| formula | space group | system | method | volume [Å³ per atom] | experiment |
|---|---|---|---|---|---|
| LiAlS2 | P-4m2 | - | PBEsol+D3(BJ) | 19 | - |
| sodium lutetium sulfide (NaLuS2) | R-3m | - | r²SCAN | 22 | volume 21.49 Å³/atom (293 K, diffraction) |
| Bi3CuGe2 | Imm2 | - | PBEsol | 30 | - |
| Rh3Ru | P4/mmm | - | r²SCAN | 14 | - |
| B2BaO6Y | R-3 | - | OFR2 | 14 | - |
| ilmenite-type MgGeO3 | R-3 | -3% biaxial strain in the (10-10) plane | HSE06 | 9 | unstrained MgGeO3 (R-3): volume 9.67 Å³/atom (diffraction) |
| As2NbP2Ta | P1 | - | r²SCAN | 17 | - |
| Al3As4GaIn2P2 | Cm | at 4 gigapascals | PBEsol | 22 | - |
| HfZrV2Si2 | I4mm | - | PET-MAD-S 1.6 (machine-learned potential) | 16 | - |
| CSi5 | Imm2 | at 6 gigapascals | PET-OMAD-S (machine-learned potential) | 15 | - |
| lanthanum ditelluride (LaTe2) | C2/m | ε_[100] = +1.5%, uniaxial | MACE-MPA-0 (machine-learned potential) | 37 | unstrained LaTe2 (P4/nmm): volume 31.74 Å³/atom (diffraction) |
| Te4V | P4/mcc | - | PBEsol | 27 | - |
| AsIn3NSb | P3m1 | ε_[1-100] = -0.5%, uniaxial | PBEsol | 25 | - |
| bromellite (beryllia) | - | ε_[0001] = -2.25%, uniaxial | PBEsol | 7 | unstrained BeO (P63mc): volume 6.90 Å³/atom (diffraction) |
| Al5N3P2 | R-3m | - | PET-OMAD-S (machine-learned potential) | 11 | - |
| AlInN2 | R3m | - | PET-MAD-S 1.6 (machine-learned potential) | 13 | - |
| HfMgN4TiZn | P2/m | - | PBEsol | 10 | - |
| germanium carbide (GeC) | R-3m | - | PBEsol | 12 | - |
| AlGaSe4Zn | I-4 | - | PET-OMAD-S (machine-learned potential) | 24 | - |
| In3Pd2 | P-3m1 | ε_[0001] = +1.2%, uniaxial | PBEsol | 20 | - |
| CdS2Sn | R-3m | - | PET-OMat-S (machine-learned potential) | 23 | - |
| tungstenite (tungsten disulphide) | P63/mmc | - | vdW-DF-cx | 18 | volume 17.68 Å³/atom (diffraction) |
| Al3Cu2 | I4/mmm | - | r²SCAN | 14 | - |
| Ga2Se2Te | R-3m | - | LDA | 22 | Ga2Se2Te (I41md): volume 28.26 Å³/atom (diffraction) |
| Hg3K6O | C2/m | - | SevenNet-l3i5 (machine-learned potential) | 40 | - |
| Ti3WPd2 | Cmmm | - | SG4 | 15 | - |
| AsGa3In2P4 | Imm2 | - | PET-OMat-S+D3(BJ) (machine-learned potential) | 23 | - |
| CsK2RbSe2 | P4mm | - | r²SCAN+D3(BJ) | 38 | - |
| hexagonal CoNiP | - | - | SCAN+rVV10 | 10 | - |
| NbRbSe4Tl2 | I-42m | - | vdW-DF-cx | 32 | - |
| diphosphorus triselenide (P2Se3) | P21/m | - | r²SCAN+rVV10 | 23 | - |
| MgSe2 | Pnnm | - | PBEsol | 23 | - |